DFT results

ordered Cd0.25Zn0.75Te (Amm2), +2.4% strain applied along the [001] axis; HSE06@PBE; theoretical energy gap: 1.6 eV
PtSnS4 (P2/m), +1% (100) biaxial strain; PBE+D3(BJ); theoretical energy gap: 0.6 eV
ZnSnO3 (C2/m), +1.2% uniaxial strain along [010]; GGA-PBEsol; theoretical energy gap: 0.8 eV [experiment: unstrained ZnSnO3 (R-3): band gap 3.7 eV (powder, optical absorption)]
Li2Mg (Fd-3m), -1% (001) biaxial strain; r²SCAN; theoretical energy gap: 0.0 eV
Ge2As2Te5 (P-3m1), +1.6% (0001) biaxial strain; HSE06@PBE (remark: doubtful: the step to a band edge, which was taken from another method's bands, may not hold here); theoretical energy gap: 0.5 eV
ordered Si0.5Ge0.125Sn0.375 (P2), -3% (001) biaxial strain; GGA-PBEsol; theoretical energy gap: 0.0 eV
MoTiSr2O6 (I4/m); GGA-PBE; theoretical energy gap: 0.0 eV
ordered Ga0.5Al0.5N (P3m1), -0.5% (0001) biaxial strain; PW91; theoretical energy gap: 2.9 eV